Within r²SCAN, TaMo₅HTe₈ (001) [P1̄] is found to have a surface energy γ of 0.30 J/m2.
AlSiCN [Pmm2] was studied in r²SCAN, where its formation energy from the elements equals -0.94 eV per atom.
monoclinic Nb₆C₅ [C2/m] was studied in r²SCAN, where its formation energy from the elements equals -0.70 eV per atom.
CaB6 [Pm-3m] was studied in HSE, where its calculated band-gap energy equals 0.33 eV. As measured, it has a band gap of 1.15 eV (cubic hexaboride, single crystal, ARPES combined with RIXS and x-ray absorption).
CsGdF4 [P21/m] was studied in r²SCAN, where its bulk modulus K equals 27 GPa.
SbB4As3O16 [I-4] was studied in r²SCAN, where its bulk modulus K equals 53 GPa.
Within r²SCAN, a (0001)-oriented surface of Lu₂Re₃Al intermetallic [P6₃/mmc] is found to have a work function φ of 3.42 eV.
A (130)-oriented surface of lithium thallium tin bromide (Li₆TlSn₈Br₂₄) [C2] was studied in r²SCAN, where its surface energy γ equals 0.10 J/m2.
Within r²SCAN, YNi₄In intermetallic [F4̄3m] is found to have a shear modulus G of 58 GPa and an E of 154 GPa.
Within r²SCAN+rVV10, potassium bismuth oxide (K₆Bi₂O) [R3̄] is found to have a total magnetic moment per atom of 0.00 Bohr magnetons per atom.
Within r²SCAN, a neutral Ga vacancy in AuGaO2 [P63/mmc] is found to have a vacancy-induced change in total magnetic moment of 0.00 Bohr magnetons.
Nb3Te2I6 [P3m1] was studied in r²SCAN+D4 (remark: the magnetic order is undecided), where its total magnetic moment per atom equals 0.09 Bohr magnetons per atom.
Li₄Sr₄Ga₃AlN₈ [Pm] was studied in r²SCAN, where its D_calc equals 4.69 g/cc, its decomposition energy (negative if stable) equals -5 meV/atom and its cohesive energy of the solid equals 4.04 eV per atom.
Mn3Fe3Ge2 [P-6m2] was studied in r²SCAN, where its calculated band-gap energy equals 0.00 eV.
Within r²SCAN+rVV10, Mg2Be6Te3Se5 [P1] is found to have a cell volume per atom of 21.1 Å^3/atom.
indium tantalate [P4/m] was studied in HSE, where its calculated band-gap energy equals 4.94 eV.